Simulation summary

According to r²SCAN, α-Ga2O3 (R-3c) (-1% axial strain in the [0001] direction) has an average lateral strain of 0.232 %.
At the PET-OMAD-S (machine-learned potential) level, ScAlBN3 (P3m1) shows a lowest optical phonon frequency at Γ (imaginary shown as negative) of 40.62 cm⁻¹.
According to GGA-PBE, Ag2O3 (Fdd2) (+2.4% axial strain in the [001] direction) has a mean atomic volume of 13.3 A^3/atom. As measured, unstrained Ag2O3 (Fdd2) has a volume of 12.36 Å³/atom (diffraction).
At the GGA-PBE level, TiSe2 (Fm-3m) (at 2 GPa) shows a mean atomic volume of 20.8 A^3/atom. In experiments on TiSe2 (P-3m1) at ambient pressure, the volume is 21.60 Å³/atom (diffraction).
According to DFT-LDA, C11b NbSi2 (+1% (001) biaxial strain, out-of-plane dimension fixed) has a mean nearest-neighbor separation of 2.685 Å, a minimum first-shell coordination distance d_min of Nb of 2.689 Å and a maximum distance from Nb to its first-shell neighbors of 2.717 Å.
At the GGA-PBEsol level, CaPb3 (Pm-3m) (remark: doubtful) shows a DOS near E_F (about ±0.2 eV) of 0.370 states/eV per atom and an average Fermi velocity of 5.453 10⁵ m/s.
At the PET-MAD-S 1.6+D3(BJ) (machine-learned potential) level, Sc4GaN5 (R3m) shows a mean atomic volume of 13.7 A^3/atom.
According to GGA-PBEsol, C15 YIr2 (Fd-3m) (-0.5% biaxial strain in the (001) plane) has a mean atomic volume of 17.4 A^3/atom. In the lab, unstrained YIr2 (Fd-3m) shows a volume of 17.75 Å³/atom (diffraction).